Calculated properties

Crystal  Space group  System  Functional  Remark  Result  measured
NbTaP2  Cm  -  MACE-MPA-0 (machine-learned potential)  -  formation energy from the elements -0.9 eV per atom  -
Ga3AlLi4O8  P1  -2.4% (001) biaxial strain  DFT-r2SCAN  -  calculated minimum vertical band gap 4.394 eV  -
SnSi3  P3m1  -0.8% [11-20] uniaxial strain  GFN1-xTB (tight binding)  -  strain energy 0.441 meV per atom; axial stress under uniaxial loading (tensile positive) -0.763 GPa  -
AlTaO4  I-4m2  -3% biaxial strain in the (001) plane  PET-MAD-S 1.6 (machine-learned potential)  -  cell volume per atom 11 Å³/atom  unstrained AlTaO4 (C2/m): volume 11.73 Å³/atom (diffraction)
RhPtAl2  C2/m  -  DFT-r2SCAN  -  formation energy from the elements -0.8 eV per atom  -
alpha-MnS  -  -  DFT-PBE  not the ground state  elastic stiffness c12 24.16 GPa; elastic stiffness c44 37.19 GPa; max. atomic spin moment ms 3.965 μ_B; νH 0.203; polycrystalline longitudinal sound velocity 4.951 km s⁻¹; aggregate shear-wave velocity VS 3.023 km s⁻¹  C12 74 GPa (NaCl structure), C44 52 GPa (NaCl structure), ordered moment 5 μB (α, for Mn, low temperature, neutron diffraction)
In4PAs2Sb  R3m  +3% (0001) biaxial strain  r²SCAN+D4  -  cell volume per atom 30 Å³/atom  -
CoPt2Ni  Cm  -  SevenNet-l3i5 (machine-learned potential)  -  formation energy from the elements -0.1 eV per atom  -
MoWCr2N4  P3m1  +2.4% (0001) biaxial strain  PET-OMAD-S (machine-learned potential)  -  cell volume per atom 9 Å³/atom  -
CdAu2Pt4Li  Pmmm  -  PET-OMat-S (machine-learned potential)  -  formation energy from the elements -0.2 eV per atom  -
TiMoAl6  P4/mmm  -1.2% biaxial strain in the (001) plane  EAM (force field)  doubtful: it relaxed to a cell whose proportions differ from the given one's by over 8%  strain energy 1.117 meV per atom; average of the two in-plane principal stresses (tension taken as positive) -0.904 GPa  -
Hg3PbSeTe3  P4/mmm  -  MACE-MPA-0 (machine-learned potential)  -  wavenumber of the lowest-lying optical phonon at the Brillouin zone centre (negative if imaginary) -42.36 cm⁻¹  -